Simulation summary

compound; space group; system; experiment; method; remark; result
vanadium borate; R-3c; keeping the AlBO3 lattice; -; PBEsol; doubtful; largest spin moment on one atom 1.820 μB
CsVMo2O8; P-3m1; at a pressure of 4 GPa; -; r2SCAN; -; largest spin moment on one atom 1.554 μB
ScBi2FeO6; R3; -0.5% (0001) biaxial strain; -; PBE; -; "largest spin moment on one atom 3.928 μB; energy relative to the unstrained cell 0.603 meV/atom; mean in-plane stress, positive in tension -1.251 GPa"
Ni2Hg6Zn5; I-43m; -; -; PBE; -; largest spin moment on one atom 0.000 μB
KCoAlF6; Imma; -; -; PBE+U; -; largest spin moment on one atom 2.800 μB
calcite-type nickel carbonate; -; -; ordered moment = 1.9 μB (for Ni, at 4.5 K, by neutron diffraction, on a powder); r2SCAN; -; largest spin moment on one atom 1.700 μB
copper diselenite; C2/c; -0.75% (010) biaxial strain; unstrained CuSe2O5 (monoclinic, C2/c): ordered moment = 0.52 μB (single crystal, for Cu, 6 K, single-crystal neutron diffraction); LDA+U; not the ground state; largest spin moment on one atom 0.000 μB
AgCuMnO3; Pnna; -; -; r2SCAN; -; largest spin moment on one atom 3.630 μB
perovskite gadolinium chromite; -; -; -; PBE+U; -; largest spin moment on one atom 6.840 μB
TlCdVF7; Cmcm; -; -; PBE+U; -; largest spin moment on one atom 1.010 μB
GdMnCu4Pb; Pnma; -; -; PBE+U; -; largest spin moment on one atom 6.970 μB
Eu2IrPd3Si4; C222; -; -; PBE+U; -; largest spin moment on one atom 6.680 μB
Ba6MnCo3O12; C2; -; -; PBE+U; -; largest spin moment on one atom 3.520 μB
MgCoIr3O8; P6_3mc; -; -; r2SCAN; -; largest spin moment on one atom 2.570 μB
La2CoSnO6; Fm-3m; at a pressure of 10 GPa; -; HSE06; -; largest spin moment on one atom 0.821 μB
Na4VFe3O8; C2/m; -; -; PBE+U; -; largest spin moment on one atom 4.280 μB
Ag2CoGeO4; Pc; -; -; r2SCAN; -; largest spin moment on one atom 2.640 μB
Rb2Co4Zn2O7; P4_2/mnm; -; -; PBE+U; -; largest spin moment on one atom 2.640 μB
WVSe2Te2; P-6m2; -; -; r2SCAN; -; largest spin moment on one atom 1.059 μB
MnNiP2S6; C2; -3.6% (001) biaxial strain; -; PBE0; -; largest spin moment on one atom 4.286 μB
manganese phosphorus triselenide; C2; -; MnPSe3 (R-3): ordered moment = 4.67 μB (for Mn, give or take 0.15, at 15 K, by neutron total scattering, on a powder); PBE+D2; -; largest spin moment on one atom 2.394 μB
MnMgSe2; R3m; -; -; r2SCAN; not the ground state; largest spin moment on one atom 4.369 μB
V4Ni2O9F3; Amm2; -; -; PBE+U; -; largest spin moment on one atom 1.790 μB
chromium triiodide; -; two-dimensional structure; -; PBE; -; largest spin moment on one atom 3.190 μB
BaSrRu2O6; Imm2; -1% biaxial strain in the (001) plane; -; HSE06; -; largest spin moment on one atom 1.092 μB
Fe2Zn2C; Cmcm; -; -; PBE; -; largest spin moment on one atom 1.250 μB
CsFeZrO4; Imm2; -; -; r2SCAN; -; largest spin moment on one atom 3.960 μB
BaPbFeBiO6; F-43m; ferromagnetic; -; LDA; -; largest spin moment on one atom 2.541 μB
HCrO2; Pm; uniaxially strained by -1.2% along [001]; -; PBEsol; -; "largest spin moment on one atom 2.702 μB; energy relative to the unstrained cell 0.692 meV/atom; uniaxial stress, positive in tension -2.046 GPa"
manganese telluride; P6_3/mmc; -; ordered moment = 4.62 μB (for Mn, at 2 K, by neutron diffraction, on a single crystal); HSE06; not the ground state; largest spin moment on one atom 4.272 μB
LaSb2FeO6; R3; at a pressure of 7.5 GPa; -; revPBE; -; largest spin moment on one atom 3.873 μB
BaCaFeNbO6; F-43m; -; -; r2SCAN; -; largest spin moment on one atom 4.130 μB